## Ge3Si13 in Cm, #8, -1% axial strain in the [100] direction
SevenNet-0 (machine-learned potential) results
strain energy per atom: 0.786 meV per atom
tension-positive uniaxial stress: -1.195 GPa

## Mg3Al2N4 in C2/c, +1.2% uniaxial strain along [100]
PBEsol results
atomic volume: 10.9 Å^3/atom

## RuHfSr2O6 in I4/m, #87, -1% biaxial strain parallel to (100)
PBE results
mean density of states in a window of roughly ±0.2 eV centred on EF: 0.277 states/eV per atom
spin polarisation in the vicinity of the Fermi level: -98.30 %
highest spin magnetic moment among all atomic sites: 1.399 μ_B
strain energy per atom: 2.723 meV per atom
mean biaxial stress (tension positive): -3.213 GPa

## Ge3Si3N8 in R3, #146, -4.5% biaxial strain parallel to (0001)
GLLB-SC results
remark: doubtful
orientationally averaged effective hole mass (harmonic average): 1.287 m_0

## SnSi7 in Cm
PBEsol results
atomic volume: 21.6 Å^3/atom

## CoAg3 in Pmm2
PBEsol results
magnetic moment per atom: 0.43 μB per atom

## SnNiP2O8 in C2/m, #12
PET-OMat-S (machine-learned potential) results
K0: 84 GPa

## SnAlTe2 in P4/mmm, #123, lattice fixed to that of InSnTe2
r2SCAN results
calculated electronic band gap: 0.00 eV

## cubic perovskite strontium hafnate
optB88-vdW results
atomic volume: 14.1 Å^3/atom

## LaScAl2O6 in P4/mmm
LDA results
ρ: 5.666 g/cc
average distance from each atom to its closest neighbor: 1.962 Å
length of lattice vector a: 3.660 Å
lattice parameter c: 7.302 Å
average nearest-neighbor distance at the 12-coordinate Sc site: 2.546 Å

## Bi3SbTe6, sheet, +0.8% biaxial strain in its plane
MS2 results
calculated minimum vertical band gap: 1.194 eV

## B2NAs in R3m
PET-OMAD-S (machine-learned potential) results
atomic volume: 9.7 Å^3/atom

## titanium diselenide in P-3m1, #164, lattice fixed to that of SnSe2
PBE+D3(BJ) results
mean carrier speed at the Fermi energy: 1.996 10⁵ m/s
isotropic shear modulus μ (Hill approximation): 13.54 GPa
modulus of elasticity (Hill average): 26.69 GPa
single-crystal elastic constant C11: 56.93 GPa
single-crystal elastic constant C12: 0.13 GPa
single-crystal elastic constant C13: -2.90 GPa
measured: unstrained TiSe2 (P-3m1): C12 = 42 GPa; unstrained TiSe2 (trigonal, P-3m1): C11 = 120 GPa (single crystal, inelastic neutron scattering)

## Ga4Al2P3As3 in P1, #1, -1% axial strain in the [010] direction
r2SCAN results
remark: doubtful: the result may have an error that comes from the set-up or the analysis
orientationally averaged effective hole mass (harmonic average): 0.236 m_0

## zirconium monochloride in R-3m, #166
r2SCAN+rVV10 results
remark: doubtful
mean density of states in a window of roughly ±0.2 eV centred on EF: 0.202 states/eV per atom

## Pt2Sn2S7Se in Cm, #8, -1.5% axial strain in the [100] direction
r2SCAN+D3(BJ) results
orientationally averaged effective hole mass (harmonic average): 0.892 m_0
strain energy per atom: 0.383 meV per atom
tension-positive uniaxial stress: -0.319 GPa

## alpha-tin, +1% biaxial strain parallel to (001)
GFN1-xTB (tight binding) results
atomic volume: 34.7 Å^3/atom
measured: unstrained Sn (Fd-3m): volume = 34.19 Å³/atom (diffraction)

## Sn2VS6 in P-3m1, #164, -1.5% axial strain in the [0001] direction
LDA results
magnetic moment per atom: 0.11 μB per atom

## Sn2KRbO3 in R-3m, #166, +1% (0001) biaxial strain, out-of-plane dimension fixed
PBE results
lowest optical-branch frequency at the BZ center (negative for an imaginary mode): -47.04 cm⁻¹

## Ni4Cr in I4/m, #87, lattice fixed to that of NbNi4
PBEsol results
calculated electronic band gap: 0.00 eV

## VSrO3 in Pm-3m, #221, lattice fixed to that of SrMoO3
PBE+U results
magnetic moment per atom: 0.20 μB per atom

## HfSeO, two-dimensional (2D) nanosheet
HSE06@PBE results
calculated electronic band gap: 1.94 eV

## LuScMn4O8 in C2/m
PBEsol results
remark: not the ground state
heat of formation: -2.21 eV per atom

## Fe3PtPd in P4mm
PBEsol results
heat of formation: -0.07 eV per atom